With DFT (r2SCAN), we obtain for Sr2MgSb2 (Cmc21) a calculated band-gap energy of 1.27 eV.

With DFT (r2SCAN), we obtain for Ge<sub>4</sub>Mo<sub>7</sub>Si<sub>12</sub>Ta (I4/mmm) an E<sub>f</sub> of -0.34 eV per atom.

Calculations on TiTaN3 (Cmcm) with DFT (PBEsol) yield an E<sub>f</sub> of -1.30 eV per atom.

With r2SCAN+U, we obtain for Ba<sub>4</sub>F<sub>2</sub>Fe<sub>3</sub>GaLa<sub>2</sub>O<sub>12</sub> (P4mm) a largest site-resolved magnetic moment of 3.89 Bohr magnetons, a μ<sub>0M</sub> of 0.00 T and an energy of the lowest non-ferromagnetic order relative to the ferromagnetic state of -236 meV per magnetic atom.

Calculations on N<sub>3</sub>TaZn<sub>2</sub> (Cmc2<sub>1</sub>) with the study of doping limits (r2SCAN+rVV10, against HSE06's band edges) yield a p-type pinning energy relative to the VBM of 1.22 eV, an n-type doping limit (E<sub>CBM</sub> − E<sub>F</sub>) of 0.29 eV and a higher of the two doping limits, each measured into the gap from its band edge of 1.22 eV.

Calculations on GeNi<sub>4</sub>Zn<sub>3</sub> (C2/m) with DFT (r2SCAN) yield a modulus of rigidity of 42 GPa and a Young's modulus of 115 GPa.

In experiments on As2BaZn2 (tetragonal ThCr2Si2-type (beta), I4/mmm), the band gap is 0.23 eV (ceramic, four-probe dc conductivity). Calculations on As<sub>2</sub>BaZn<sub>2</sub> (P-3m1) with hybrid DFT (HSE06) yield a calculated band-gap energy of 0.95 eV.

Calculations on benitoite-type BaO<sub>9</sub>Si<sub>4</sub> with a search for surface states (r2SCAN) yield a calculated energy range of the band gap covered by surface states of 0.92 eV, a calculated energy by which filled surface states extend into the bandgap of 0.92 eV and a calculated energy depth to which empty surface states extend into the bandgap of 0.00 eV.

Calculations on the (10-10) CN<sub>2</sub>Yb surface (R-3m) with DFT (r2SCAN) yield a surface energy γ of 0.98 J/m^2.

With r2SCAN+U, we obtain for AuBCu<sub>5</sub>Ge<sub>5</sub>O<sub>18</sub> (P1) an average volume per atom of 16.5 Å³ per atom.

With DFT (r2SCAN), we obtain for Pt<sub>10</sub>Sc<sub>9</sub> (P4/m) a volumetric mass density of 11.49 g/cm^3, an E<sub>coh</sub> of 6.12 eV per atom and a DOS at the Fermi level of 0.461 per eV per atom.

With DFT (r2SCAN), we obtain for the (211) ordered InAs<sub>0.25</sub>P<sub>0.75</sub> surface (I-42m) a surface energy γ of 0.80 J/m^2.

With r2SCAN+U, we obtain for Al4V2O9 (P-3c1) an average volume per atom of 9.1 Å³ per atom.

With DFT (r2SCAN), we obtain for Ti2Bi (I41/acd) a volumetric mass density of 7.92 g/cm^3, a ΔE vs. competing phases of 7 meV/atom, an E<sub>coh</sub> of 4.12 eV per atom and a DOS at the Fermi level of 0.54 per eV per atom.

Calculations on ordered In<sub>0.8</sub>Ga<sub>0.2</sub>Sb<sub>0.2</sub>As<sub>0.8</sub> (I-4) with hybrid DFT (HSE06) yield an average volume per atom of 28.4 Å³ per atom.

Calculations on Sr2LaAlO5 (Ima2) (site: Sr2) with an estimate of Ce³⁺'s light (r2SCAN+U ΔSCF and a learned potential's force constants, scaled to measurement) yield an estimated E<sub>em</sub> (Ce³⁺, 5d→4f) of 2.27 eV.

With LDA against the same mixture relaxed again, we obtain for potassium manganate(VII) (Pnma) (compare: mixture) a LDA energy relative to the mixture of competing phases of -214 meV/atom.

With r2SCAN+rVV10, we obtain for CO<sub>5</sub>Zn<sub>3</sub> (P-62m) (spin polarization neglected) a volumetric mass density of 4.41 g/cm^3 and an E<sub>coh</sub> of 4.44 eV per atom.

Calculations on BiO<sub>56</sub>P<sub>16</sub>Tl<sub>31</sub> (Cm) with hybrid DFT (HSE06) yield a calculated E<sub>gap</sub> with SO coupling of 1.72 eV.

Calculations on interstitial Ag in In4TiSe4S4 (R3m) with r2SCAN+rVV10 yield an excess volume of the cell with one added Ag atom over the pristine cell of 27.6 Å^3 and a change in total magnetization of the cell upon insertion of one Ag atom of 0.93 Bohr magnetons.

Calculations on ordered PbZr<sub>0.5</sub>Ti<sub>0.5</sub>O<sub>4</sub> (P2/c) with DD-RSH-CAM with spin-orbit coupling yield a calculated band-gap energy of 3.95 eV.

With the study of adsorption in HSE06+D4 (starting from r2SCAN's structures), we obtain for the (102) Ga<sub>2</sub>GeP<sub>4</sub>Zn surface (I-42m) (slab: large) an adsorption energy of hydrogen from HSE06 with the D4 dispersion correction of -0.43 eV.

Calculations on the (01-11) Al<sub>2</sub>Ge<sub>2</sub>Hf surface (P-3m1) with DFT (r2SCAN) yield a surface energy γ of 0.73 J/m^2.

With r2SCAN+rVV10, we obtain for MgHgSe2 (R-3m) an E<sub>f</sub> of -0.76 eV per atom.